compound	space group	case	method	remark	result	lab value
rhombohedral Ba2SrRuO6	No. 148	-	GGA-PBEsol	not the ground state	lattice constant a 6.060 Å; lattice constant c 14.33 Å	-
rhombohedral tellurium trioxide	No. 167	-	r²SCAN	-	lattice constant a 4.936 Å; lattice constant c 13.06 Å; density 6.349 g/cm³; mean distance to the nearest neighbour 1.914 Å; mean distance from Te to its 6 nearest neighbours 1.914 Å	a = 4.896, c = 13.022 Å (diffraction), density = 5.07 g/cm³
monoclinic lutetium tantalate	No. 12	-	HSE	-	lattice constant a 13.33 Å; lattice constant b 3.948 Å; lattice constant c 7.034 Å; density 7.867 g/cm³; mean distance to the nearest neighbour 1.957 Å; β of the conventional cell 106.7 °	LuTaO4 (phase not stated): density = 9.75 g/cm³
orthorhombic EuMg2Ge2	No. 69	-	GGA-PBEsol	-	lattice constant a 6.138 Å; lattice constant b 6.147 Å; lattice constant c 11.53 Å; density 5.281 g/cm³; mean distance to the nearest neighbour 2.749 Å; mean distance from Ge to its 5 nearest neighbours 2.673 Å	-
orthorhombic PdAu5In2	No. 55	Ag dopant on an In site (Ag(In)), sublattice concentration 1/8	r²SCAN	-	lattice constant a 5.879 Å; lattice constant b 11.65 Å; lattice constant c 4.165 Å; mean distance from the doped site to its 12 nearest neighbours 2.922 Å; change in volume per atom -0.633 %	-
indium vanadate-V	-	Pb dopant on an In site (Pb(In)), sublattice concentration 1/4	r²SCAN	-	lattice constant a 4.790 Å; lattice constant b 5.654 Å; lattice constant c 4.982 Å; mean distance from the doped site to its 6 nearest neighbours 2.290 Å; change in volume per atom 2.300 %	-
B2 NiAl	Pm-3m	Cr substituting for Ni, 12.5% Cr	GGA-PBEsol	-	lattice constant a 2.874 Å; mean distance from the doped site to its 8 nearest neighbours 2.498 Å; change in volume per atom 1.170 %	-
Hf2TiN3	P21/m	C substituting for N (next to 5 Hf and 1 Ti), 1 in 12	r²SCAN	-	lattice constant a 5.454 Å; lattice constant b 3.156 Å; lattice constant c 7.699 Å; mean distance from the doped site to its 6 nearest neighbours 2.226 Å; change in volume per atom 0.616 %	-
BiS2	C2/m	-	r2SCAN+D3(BJ)	-	lattice constant a 15.80 Å; lattice constant b 4.022 Å; lattice constant c 11.41 Å	-
monoclinic BaSbAs	No. 11	Sr dopant on a Ba site (Sr(Ba)), sublattice concentration 1/8	r²SCAN	-	lattice constant a 4.664 Å; lattice constant b 4.317 Å; lattice constant c 9.860 Å; mean distance from the doped site to its 10 nearest neighbours 3.489 Å; change in volume per atom -1.333 %	-
K2PbZrSe4	P2/m	As substituting for Se (6-fold site), 1 in 16	r²SCAN	-	lattice constant a 7.390 Å; lattice constant b 4.137 Å; lattice constant c 7.912 Å; mean distance from the doped site to its 6 nearest neighbours 3.050 Å; change in volume per atom -0.539 %	-
Ir7Cu	Fm-3m	Li substituting for Cu, 1 in 4	r²SCAN	-	lattice constant a 7.642 Å; mean distance from the doped site to its 12 nearest neighbours 2.691 Å; change in volume per atom -0.246 %	-
cubic CrRh3	No. 221	Ti dopant on a Cr site (Ti(Cr)), sublattice concentration 1/8	GGA-PBEsol	-	lattice constant a 3.747 Å; mean distance from the doped site to its 12 nearest neighbours 2.676 Å; change in volume per atom 0.584 %	-
CuAu-ordered copper indium diselenide	-	-	r²SCAN	-	lattice constant a 4.124 Å; lattice constant c 5.784 Å; density 5.677 g/cm³; mean distance to the nearest neighbour 2.474 Å; mean distance from Se to its 4 nearest neighbours 2.522 Å	CuInSe2 (chalcopyrite, I-42d): density = 5.77 g/cm³
trigonal TiPtSe3Te	No. 156	-	r2SCAN+D3(BJ)	-	lattice constant a 3.727 Å; lattice constant c 11.45 Å	-
Ca2RuAg3O6	C2/m	Hg substituting for Ag (3-fold site), 1 in 9	r²SCAN	not the ground state	lattice constant a 5.748 Å; lattice constant b 10.01 Å; lattice constant c 6.537 Å; mean distance from the doped site to its 2 nearest neighbours 2.030 Å; change in volume per atom 0.314 %	-
orthorhombic LaTiO3	Pnma	F substituting for O (5-fold site), 4.17% F	r²SCAN	-	lattice constant a 5.624 Å; lattice constant b 7.901 Å; lattice constant c 5.571 Å; mean distance from the doped site to its 2 nearest neighbours 2.141 Å; change in volume per atom 0.785 %	-
triclinic HfAt4	No. 2	-	r2SCAN+D3(BJ)	-	lattice constant a 7.293 Å; lattice constant b 8.221 Å; lattice constant c 8.223 Å	-
Ta3B4	Immm	Se substituting for B (9-fold site), 1 in 20	r²SCAN	-	lattice constant a 3.191 Å; lattice constant b 3.314 Å; lattice constant c 14.07 Å; mean distance from the doped site to its 2 nearest neighbours 2.174 Å; change in volume per atom 3.144 %	-
trigonal Ti10Ga6C	No. 162	-	r²SCAN	-	lattice constant a 7.583 Å; lattice constant c 5.291 Å	-
Au2Ag12In5	-	slab model of the (100) surface, ~13 Å thick, indexed on the ordered crystal's axes	GGA-PBEsol	-	lattice constant a 6.989 Å; lattice constant b 7.709 Å; mean distance to the nearest neighbour 2.801 Å; height between the outermost atoms 12.81 Å	-
hexagonal BaMg2	No. 194	Ca dopant on a Ba site (Ca(Ba)), sublattice concentration 1/12	r²SCAN	-	lattice constant a 6.617 Å; lattice constant c 10.53 Å; mean distance from the doped site to its 16 nearest neighbours 3.842 Å; change in volume per atom -1.414 %	-
tetragonal chromium mononitride	No. 139	Ti dopant on a Cr site (Ti(Cr)), sublattice concentration 1/16	r²SCAN	-	lattice constant a 2.946 Å; lattice constant c 4.135 Å; mean distance from the doped site to its 6 nearest neighbours 2.076 Å; change in volume per atom 0.538 %	-
SrAg4Zn	P3m1	Y substituting for Sr, 1 in 9	r²SCAN	-	lattice constant a 5.717 Å; lattice constant c 4.429 Å; mean distance from the doped site to its 18 nearest neighbours 3.456 Å; change in volume per atom -0.773 %	-